{"formula": "LiIn3Ta2O6", "sg": "P63/mcm", "xc": "r2SCAN+rVV10", "reflectance contrast between polarisations at 633 nm [points]": 79}
{"formula": "YTh₃Si₈", "sg": "P-4m2", "xc": "DFT (PBEsol)", "shear modulus of elasticity [GPa]": 45, "Young modulus [GPa]": 118}
{"formula": "TiO2", "sg": "Pbcn", "xc": "HSE06 hybrid DFT", "ion-clamped dielectric constant": 5.98, "lowest optical phonon frequency at Γ [1/cm]": 40, "ω_max(Γ) with LO–TO splitting [1/cm]": 856, "experiment": "TiO2 (P42/mnm): electronic permittivity = 6.34 (average over crystal directions)"}
{"formula": "La₂TiVO₆", "sg": "P2₁/c", "xc": "r2SCAN+U", "shear modulus of elasticity [GPa]": 82, "Young modulus [GPa]": 212}
{"formula": "Fe₃Pt", "sg": "Immm", "case": "(013) slab", "xc": "r2SCAN meta-GGA", "workfunction [eV]": 4.17}
{"formula": "AgCu₃O₂", "sg": "R-3m", "case": "temperature: 900, bands: hse06, carriers: electrons, doping: 19", "xc": "strained cells' stresses (r2SCAN+U)", "longitudinal modulus used as AMSET input [GPa]": 102}
{"formula": "BaSn₂P₂", "sg": "R-3m", "xc": "r2SCAN+rVV10", "net magnetic moment μ [μB per atom]": 0.00}
{"formula": "LiCuO₂", "sg": "I4₁/amd", "xc": "r2SCAN+U+rVV10", "net magnetic moment μ [μB per atom]": 0.00}
{"formula": "BaSr2V2O8", "sg": "R-3m", "xc": "HSE06 hybrid DFT", "remark": "without LO-TO splitting", "highest Γ-point phonon frequency [1/cm]": 897}
{"formula": "Ba₂Bi₂TiNb₂O₁₂", "sg": "Fmm2", "xc": "HSE06 hybrid DFT", "net magnetic moment μ [μB per atom]": 0.00}
{"formula": "GeSi", "sg": "P21", "xc": "HSE06 hybrid DFT", "enthalpy of formation [eV atom⁻¹]": 0.01}
{"formula": "Li₂Y₂MgHfZr₃N₈", "sg": "P3m1", "case": "spin-orbit: if heavy", "xc": "the Boltzmann equation for a metal (r2SCAN, scaled by Ziman's formula, with PBEsol's spin-orbit correction)", "electrical resistivity due to phonon scattering at 77 K in the Ziman approximation, using r2SCAN with any correction for spin-orbit interaction [uOhm cm]": 2.12}